DFT results

tetragonal HfH2 by rev-vdW-DF2 -> heat of formation -0.50 eV atom⁻¹ [expt.: formation enthalpy -0.4906 eV/atom (H2 reaction calorimetry at 334 K)]
GaSm3N in Pm-3m by r²SCAN -> heat of formation -1.03 eV atom⁻¹
Rh2Ru4Ta3B6 in P1 by r²SCAN -> heat of formation -0.57 eV atom⁻¹
Hg3Tl4Pb3 in P63mc by r²SCAN -> heat of formation 0.02 eV atom⁻¹
Na3BN2 in P42/mnm by r²SCAN+rVV10 -> heat of formation -0.64 eV atom⁻¹
TiHfK4O6 in Cm by r²SCANh -> heat of formation -2.69 eV atom⁻¹
LaRuIrBe2 in I4mm by r²SCAN -> heat of formation -0.33 eV atom⁻¹
MoHfSi in P-62m by r²SCAN -> heat of formation -0.66 eV atom⁻¹
Al2ZnTi in I-4m2 by r²SCAN -> heat of formation -0.29 eV atom⁻¹ [expt.: Al2ZnTi (alloy, Pm-3m): formation enthalpy -140 kJ/mol, or -0.3628 eV/atom (300 K, direct drop calorimetry)]
Sn4O7 in Pm, without spin polarization by r²SCAN+rVV10 -> heat of formation -1.74 eV atom⁻¹
Cd4CsAs3 in P-43m by r²SCAN -> heat of formation -0.16 eV atom⁻¹
KCsTeS2 in Cmc21 by r²SCAN+rVV10 -> heat of formation -0.98 eV atom⁻¹
Al3NiGe in R-3m by r²SCAN -> heat of formation -0.04 eV atom⁻¹
KHgBrCl in I4/mmm by r²SCAN+rVV10 -> heat of formation -1.23 eV atom⁻¹
TcThCaH6 in F-43m by r²SCAN -> heat of formation -0.52 eV atom⁻¹
Ga2Zr in Cmmm by r²SCAN+rVV10 -> heat of formation -0.64 eV atom⁻¹
ZnCaPH in P3m1 by HSE -> heat of formation -0.74 eV atom⁻¹
Sn2GaRh5 in I4/mcm, without spin polarization by r²SCAN -> heat of formation -0.33 eV atom⁻¹
NbK3Se4 in I-43m by r²SCAN -> heat of formation -1.31 eV atom⁻¹
AuRbTe in Pmma by r²SCAN -> heat of formation -0.79 eV atom⁻¹
Zn2PtPdBa in I4mm by DFT-LDA -> heat of formation -0.55 eV atom⁻¹
CsScCdPo3 in Cmcm by r²SCAN+rVV10 -> heat of formation -0.94 eV atom⁻¹
PdLi4H4 in Cmcm by r²SCAN -> heat of formation -0.38 eV atom⁻¹
RbBS6 in P-4 by r²SCAN -> heat of formation -0.42 eV atom⁻¹